With r2SCAN+rVV10, we obtain for C [R-3m] an E<sub>f</sub> of 0.0 eV per atom. As measured, C (diamond, Fd-3m) has a formation enthalpy of 1.9 kJ/mol, or 0.0197 eV/atom (298 K, calorimetry). With r2SCAN meta-GGA, we obtain for Sc<sub>2</sub>Ir<sub>12</sub>Si<sub>7</sub> [P-6] a N_3d(E<sub>F</sub>) of Sc in states/(eV·Sc atom) of 0.19, a N_5d(E<sub>F</sub>) of Ir in states/(eV·Ir atom) of 0.30 and a N_3p(E<sub>F</sub>) of Si in states/(eV·Si atom) of 0.13. Calculations on TaZn<sub>2</sub>Al [P4/mmm] with r2SCAN meta-GGA yield an incompressibility of 145 GPa. Calculations on PbPd2O4 [I41/a] with r2SCAN meta-GGA yield a 16 component of the elastic stiffness tensor in Voigt notation of 22.1 GPa. Calculations on MgCuIn<sub>2</sub> [Cmcm] with r2SCAN meta-GGA yield a worst-axis ρ<sub>0λ</sub> of 19.5 ×10⁻¹⁶ Ω m². With HSE06 hybrid DFT, we obtain for CaHfSiO<sub>5</sub> [C2/c] a theoretical E<sub>g</sub> of 6.7 eV. With r2SCAN meta-GGA, we obtain for DyCo3Ga2 [P6/mmm] an incompressibility of 134 GPa. Calculations on Sc3Hf2In3 [Immm] with r2SCAN meta-GGA yield a worst-axis ρ<sub>0λ</sub> of 77.2 ×10⁻¹⁶ Ω m². Calculations on Sr<sub>2</sub>Rh<sub>5</sub>Bi<sub>4</sub> [Fmmm] with r2SCAN meta-GGA yield an electron occupation of the 4d subshell per rhodium atom of 8.6, a DOS-weighted average of E − E<sub>F</sub> over occupied Rh 4d states of -2.31 eV, an electron occupation of the 6s subshell per bismuth atom of 1.7, a DOS-weighted average of E − E<sub>F</sub> over occupied Bi 6s states of -11.82 eV, an electron occupation of the 6p subshell per bismuth atom of 3.4 and a DOS-weighted average of E − E<sub>F</sub> over occupied Bi 6p states of -3.79 eV. With r2SCAN meta-GGA, we obtain for LiAcPt<sub>2</sub>Ge<sub>2</sub> [P-3m1] an unscreened Drude ħω_p of 5.21 eV, a smallest principal Drude plasma energy ħω_p of 2.39 eV, a lowest plasmon frequency of 13.65 eV, a plasmonic FOM (−Re ε/Im ε) at 633 nm of 0.21, a percentage of solar radiation absorbed by an opaque slab of 42 % and a T<sub>vis</sub> of a 10 nm film of 36 %. Calculations on Hf4Co3Ru [I4/mmm] with r2SCAN meta-GGA yield a C<sub>abs</sub>/V of a small sphere in water (400–700 nm) of 9.8 μm²/μm³ and a C<sub>abs</sub>/V of a small sphere in water (700–1350 nm) of 7.3 μm²/μm³. With r2SCAN meta-GGA, we obtain for Mg<sub>7</sub>Au<sub>2</sub>In [I4/mmm] an intraband plasma frequency of 6.13 eV, a root-mean-square Fermi velocity of 9.67 ×10⁵ m/s, a ρλ of 13.1 ×10⁻¹⁶ Ω m², a min. plasma freq. of 5.36 eV, a Drude plasma energy (maximum over directions) of 6.48 eV and a figure of merit ρλ along the optimal transport axis of 11.6 ×10⁻¹⁶ Ω m². With r2SCAN meta-GGA, we obtain for MoNi<sub>2</sub>Rh [I-4m2] an imaginary part of the interband dielectric function at 0.5 eV of 47, an imaginary part of the interband dielectric function at 0.75 eV of 42, an imaginary part of the interband dielectric function at 1 eV of 50, an imaginary part of the interband dielectric function at 1.25 eV of 45, an imaginary part of the interband dielectric function at 1.5 eV of 48 and an imaginary part of the interband dielectric function at 2 eV of 40. Calculations on RbHoBr4 [C2/c] with r2SCAN+rVV10 yield an E<sub>f</sub> of -2.1 eV per atom. With r2SCAN shifted to the HSE06 gap, we obtain for Ca<sub>2</sub>InAlS<sub>5</sub> [Cmc2<sub>1</sub>] a direct optical absorption onset E<sub>onset</sub> at 1 μm⁻¹ of 3.25 eV, a theoretical absorption onset relative to the band gap of 0.19 eV, a direct optical absorption onset E<sub>onset</sub> at 10 μm⁻¹ of 3.58 eV, an α<sub>dir</sub>(589 nm) of 0.00 per μm and a photovoltaic efficiency limit of a 0.5 μm film from direct optical transitions of 2.5 %. With r2SCAN meta-GGA, we obtain for Nd<sub>4</sub>Mg<sub>7</sub>Ge<sub>6</sub> [C2/m] an incompressibility of 64 GPa. Calculations on Sr<sub>4</sub>ZnTi<sub>3</sub>O<sub>12</sub> [Im-3m] with r2SCAN meta-GGA yield a reflectance at 450 nm of 12 %, a reflectance at 550 nm of 7 %, a reflectance at 633 nm of 3 % and a reflectance at 650 nm of 2 %. Calculations on CsLaTe<sub>4</sub> [P4/nbm] with r2SCAN+rVV10 yield a 11 component of the elastic stiffness tensor in Voigt notation of 51.4 GPa, a 12 component of the elastic stiffness tensor in Voigt notation of 29.1 GPa, a 13 component of the elastic stiffness tensor in Voigt notation of 14.5 GPa, a 33 component of the elastic stiffness tensor in Voigt notation of 39.4 GPa, a 44 component of the elastic stiffness tensor in Voigt notation of 11.9 GPa and a 66 component of the elastic stiffness tensor in Voigt notation of 31.9 GPa. Calculations on YCu8Zn3 [P3m1] with r2SCAN meta-GGA yield a worst-axis ρ<sub>0λ</sub> of 22.0 ×10⁻¹⁶ Ω m². With r2SCAN+rVV10, we obtain for K<sub>2</sub>BaSiTe<sub>4</sub> [I-42m] an E<sub>f</sub> of -1.1 eV per atom. With r2SCAN meta-GGA, we obtain for K<sub>3</sub>CdF<sub>6</sub> [P2<sub>1</sub>/c] a cadmium electric field gradient (V<sub>zz</sub>) of -2.01 ×10²¹ V/m² and a η<sub>Q</sub>(Cd) of 0.55. With r2SCAN meta-GGA, we obtain for Cr<sub>2</sub>Rh<sub>3</sub>Ir<sub>3</sub> [Pmmm] a density of states at the Fermi level of 0.86 per eV per atom. Calculations on Na<sub>2</sub>Zr(OH)<sub>6</sub> [P-3] with r2SCAN+rVV10 yield a ΔE(VB1–VB2) of 0.00 eV. With r2SCAN meta-GGA, we obtain for Nb<sub>3</sub>Ag [Cmmm] a N_4d(E<sub>F</sub>) of Nb in states/(eV·Nb atom) of 0.69 and a N_4d(E<sub>F</sub>) of Ag in states/(eV·Ag atom) of 0.067. With r2SCAN meta-GGA, we obtain for Ni<sub>7</sub>IrPt<sub>4</sub> [P-3m1] a net magnetic moment μ of 0.0 μB/atom. Calculations on Dy2Mn12P7 [P-6] with r2SCAN meta-GGA yield an atomic volume of 14 Å³ per atom. With r2SCAN meta-GGA, we obtain for Hf<sub>3</sub>NiIr<sub>2</sub>Al<sub>3</sub> [P-62m] (remark: metallic, and in good metals electrons carry most of the heat) a bulk/shear modulus ratio of 2.21, a longitudinal elastic wave velocity (v<sub>l</sub>) of 4.87 km s⁻¹, a speed of sound (transverse waves) of 2.59 km s⁻¹, an average sound velocity of 2.89 km s⁻¹, a Θ<sub>D</sub> of 339 K and a κ<sub>L</sub>,min of 0.86 W/(m K). Calculations on FePd<sub>9</sub>Cu<sub>2</sub> [P4/mmm] with HSE06 hybrid DFT yield a theoretical E<sub>g</sub> of 0.0 eV. With r2SCAN meta-GGA, we obtain for TiPt<sub>2</sub>Cu<sub>2</sub> [C2/m] an average interband dielectric loss factor ε″ over the 800–2500 nm band of 24. Calculations on SrSi<sub>6</sub>N<sub>8</sub> [Imm2] with GW (G0W0 from r2SCAN) yield a theoretical minimum vertical gap between the valence and conduction bands of 5.65 eV, a Z(VBM) of 0.80, a QP renormalization factor Z<sub>CBM</sub> of 0.83, a theoretical electronic band gap E<sub>g</sub> with SOC included of 5.24 eV and a theoretical lowest direct bandgap including spin-orbit interaction of 5.65 eV. Experiment gives it a band gap of 3.6 eV (powder, diffuse reflectance edge). Calculations on KTiSnCl<sub>6</sub> [C2/c] with r2SCAN+U+rVV10 yield an on-site magnetic moment m_Ti of 0.84 Bohr magnetons. Calculations on C5NCl5 [Pc] with r2SCAN+rVV10 yield an E<sub>f</sub> of -0.1 eV per atom.